{"compound": "ordered Sr₂As₀.₅P₀.₅", "space_group": "Cmcm", "method": "PBEsol", "B0 [GPa]": 34}
{"compound": "Mg2ScNbO6", "space_group": "R3", "method": "PBEsol", "B0 [GPa]": 164}
{"compound": "ordered In₀.₇₅Ga₀.₂₅S", "space_group": "R3m", "method": "HSE06+D3(BJ)", "lowest optical-branch frequency at the BZ center (negative for an imaginary mode) [cm⁻¹]": 25.15}
{"compound": "CNTaTi", "space_group": "Pmn2₁", "method": "mBEEF", "remark": "doubtful: it includes the strain energy of another functional's geometry", "formation enthalpy [eV atom⁻¹]": -1.0}
{"compound": "ordered In₀.₂₅Ga₀.₂₅Al₀.₅P", "space_group": "Cm", "system": "(001) biaxial strain, ε = -3%", "method": "MS1", "E_strained − E_unstrained [meV per atom]": 20.09, "average in-plane stress (σxx + σyy)/2 (tensile > 0) [GPa]": -5.100}
{"compound": "ordered Ge₀.₂₅Si₀.₇₅", "space_group": "Pmma", "system": "-1% uniaxial strain parallel to [100]", "method": "r²SCAN", "maximum distance from Si to its first-shell neighbors [Å]": 2.389, "avg. transverse strain εT [%]": 0.194}
{"compound": "AgCa₂Mg₃", "space_group": "R-3m", "method": "PBEsol", "product of resistivity and electron mean free path along the c direction [10⁻¹⁶ Ω m²]": 14.45, "Poisson's ratio (Hill)": 0.273, "longitudinal sound velocity vl (polycrystalline) [km/s]": 4.698, "shear sound speed (polycrystalline) [km/s]": 2.625, "θD from the mean sound velocity [K]": 296.3}
{"compound": "rock salt SnTe", "space_group": "Fm-3m", "system": "(111) biaxial strain, ε = +2%", "method": "PBEsol+SOC", "remark": "without LO-TO splitting", "maximum zone-center phonon frequency (no LO-TO splitting) [cm⁻¹]": 31, "lab value": "unstrained SnTe (rock salt, Fm-3m): zone-centre TO phonon = 3.2 meV (4 K)"}
{"compound": "V4PdPt", "space_group": "P2/m", "method": "PET-OMat-S (machine-learned potential)", "atomic volume [A^3/atom]": 14}
{"compound": "ordered Mg₀.₂₅Cd₀.₅Hg₀.₂₅S", "space_group": "I-42m", "system": "(001) biaxial strain, ε = +0.5%", "method": "PET-OMat-S (machine-learned potential)", "atomic volume [A^3/atom]": 26}
{"compound": "AuZn₄", "space_group": "I4/mmm", "method": "r²SCAN", "near-Fermi-level density of states (DOS, window half-width ≈ 0.2 eV) [states/eV per atom]": 0.231}
{"compound": "CsHgNaSe₂", "space_group": "I-4m2", "method": "vdW-DF-C09", "directionally averaged hole effective mass (harmonic mean) [mₑ]": 0.257, "arithmetic mean of the Voigt and Reuss shear moduli [GPa]": 13.77, "VRH-averaged elastic modulus E [GPa]": 34.54, "C11 [GPa]": 49.52, "C12 [GPa]": 15.55}
{"compound": "O₂Sc₂Se", "space_group": "P-3m1", "system": "ε = -3% along [0001], all other strain components zero", "method": "SevenNet-l3i5 (machine-learned potential)", "remark": "without LO-TO splitting", "maximum zone-center phonon frequency (no LO-TO splitting) [cm⁻¹]": 501}
{"compound": "Y3GeC", "space_group": "Pm-3m", "method": "r²SCAN", "near-Fermi-level density of states (DOS, window half-width ≈ 0.4 eV) [states/eV per atom]": 0.408, "frequency of the highest optical mode at Γ in the computed cell [cm⁻¹]": 518.5}
{"compound": "SrO2", "space_group": "C2/c", "method": "SCAN+rVV10", "atomic volume [A^3/atom]": 15, "lab value": "SrO2 (I4/mmm): volume = 13.76 Å³/atom (diffraction)"}
{"compound": "CaGa₂S₂Te₂", "space_group": "C2", "method": "LDA", "lowest optical-branch frequency at the BZ center (negative for an imaginary mode) [cm⁻¹]": 44.30}